First-principles data

Experimentally, GaSb (P63mc) has a band gap of 0.84 eV (nanostructure, monochromated valence EELS onset). When wurtzite GaSb is calculated with DFT (LDA) (remark: doubtful: so small a gap may close between the k-points), the calculated band gap is 0.07 eV. When CuAu-ordered Ga0.5Al0.5N (uniaxial strain ∥ [001]: -3%) is calculated with DFT (PBE), the strain energy per atom is 5.103 meV/atom and the uniaxial stress σ (positive in tension) is -4.606 GPa. When Bi3SbSe3Te3 [#160] is calculated with r2SCAN+D4, the formation enthalpy is -0.32 eV per atom. We ran DFT (PBEsol) on PdCuNiSn [F-43m] and found that its average volume per atom is 14.2 Å^3/atom. We ran revPBE on ReW3 [#166] (remark: doubtful: it includes the strain energy of another functional's geometry) and found that its formation enthalpy is 0.07 eV per atom. When O4SiTi [#65] (-0.75% biaxial strain parallel to (010)) is calculated with PBE+U, the calculated minimum direct band gap is 1.460 eV. When C2TaTi [#10] is calculated with DFT (LDA), the average volume per atom is 10.3 Å^3/atom. When YMnAs [Cmcm] is calculated with DFT (PBE), the average volume per atom is 19.9 Å^3/atom. When CrSb (B8_1 (NiAs type), P63/mmc) at ambient pressure is measured, the ordered moment is 2.7 μB (for Cr, given as 2S, below Neel point, neutron diffraction). We ran DFT (r2SCAN) on CrSb [#62] (pressurized to 10 GPa) and found that its DOS near EF (about ±0.2 eV) is 0.327 states/eV per atom, its spin polarisation near the Fermi level is -19.49 % and its largest local magnetic moment (spin contribution) is 2.677 μB. We ran PET-OMat-S (machine-learned potential) on BaF4Hg [#166] (pressurized to 8 GPa) and found that its average volume per atom is 16.2 Å^3/atom. When ordered GaTe0.5Se0.5 [#156] is calculated with r2SCAN+D3(BJ), the cell length a is 3.920 Å, the c-axis length is 32.92 Å, the mass density is 5.246 g/cc, the average nearest-neighbour interatomic distance is 2.495 Å, the shortest bond length from Se to its first coordination sphere is 2.506 Å and the longest center-to-vertex distance in the Se coordination polyhedron is 2.510 Å. We ran AM05 on NiPd2Zn [P4/mmm] and found that its average volume per atom is 13.0 Å^3/atom. We ran DFT (PBEsol) on CSn [#58] (remark: without LO-TO splitting) and found that its highest phonon wavenumber at q = 0 (without LO–TO splitting) is 969 1/cm. When F4GaRb [#119] is calculated with PET-MAD-S 1.6 (machine-learned potential) (remark: without LO-TO splitting), the highest phonon wavenumber at q = 0 (without LO–TO splitting) is 625 1/cm. We ran MACE-MPA-0 (machine-learned potential) on InSbTe4 [#65] and found that its average volume per atom is 36.7 Å^3/atom. We ran DFT (PBE) on Hf3NbO8 [#115] (-1% biaxial strain parallel to (001)) and found that its average volume per atom is 11.1 Å^3/atom. When AuO6SbZn3 [#167] is calculated with DFT (r2SCAN) (remark: doubtful: it includes the strain energy of another functional's geometry), the formation enthalpy is -1.14 eV per atom. When Mo3S8Sn [#25] (+2.4% biaxial strain parallel to (010)) is calculated with DFT (LDA), the calculated band gap is 0.00 eV. We ran SevenNet-0 (machine-learned potential) on HfN2Nb [#187] (remark: without LO-TO splitting) and found that its highest phonon wavenumber at q = 0 (without LO–TO splitting) is 604 1/cm. When N5Nb2Ti3 [#139] is calculated with DFT (PBEsol), the average volume per atom is 9.8 Å^3/atom. We ran DFT (r2SCAN) on Ga2AlAs2Sb [P3m1] (+1.5% uniaxial strain along [11-20]) (remark: without LO-TO splitting) and found that its highest phonon wavenumber at q = 0 (without LO–TO splitting) is 335 1/cm. We ran HSEsol on FeF3 [Pm-3m] and found that its calculated band gap is 3.41 eV. We ran DFT (PBEsol) on ordered Ge0.5Si0.5O2 [#4] and found that its calculated band gap is 4.14 eV. When B12PbSi [P4/mmm] is calculated with DFT (PBEsol) (remark: doubtful), the orientationally averaged effective hole mass (harmonic average) is 0.387 m0. When unstrained MnFe2Si (L2_1, Fm-3m) is measured, the saturation moment per atom is 0.44 μB. We ran DFT (PBE) on MnFe2Si [R-3m] (-0.75% biaxial strain in the (11-20) plane) (remark: doubtful) and found that its net spin moment is 0.00 μ_B/atom. As measured, ScCuO2 (P63/mmc) at ambient pressure has a volume of 12.79 Å³/atom (250 K, diffraction). When 2H-ScCuO2 [P63/mmc] (at 3 GPa) is calculated with SevenNet-l3i5 (machine-learned potential), the average volume per atom is 12.7 Å^3/atom. We ran DFT (PBEsol) on HgZn3S4 [Cm] and found that its electron effective mass m* is 0.13 m0. When S6TaTe2W3 [#156] (uniaxial strain ∥ [1-100]: +1.5%) is calculated with PBE+D3(BJ), the calculated band gap is 0.00 eV. We ran DFT (PBE) on Al2As2GaSb [#119] (pressurized to 6 GPa) (remark: doubtful) and found that its ε(0) is 13.0. When ordered Ge0.75Si0.25O2 [#12] is calculated with PBEsol+D3, the average volume per atom is 9.1 Å^3/atom. We ran DFT (PBEsol) on CaHf2O6Sr [#44] (remark: doubtful) and found that its orientationally averaged effective hole mass (harmonic average) is 0.785 m0. When AlC [P63/mmc] is calculated with DFT (r2SCAN), the DOS near EF (about ±0.2 eV) is 0.458 states/eV per atom and the Fermi velocity averaged over the Fermi surface is 5.028 10⁵ m/s.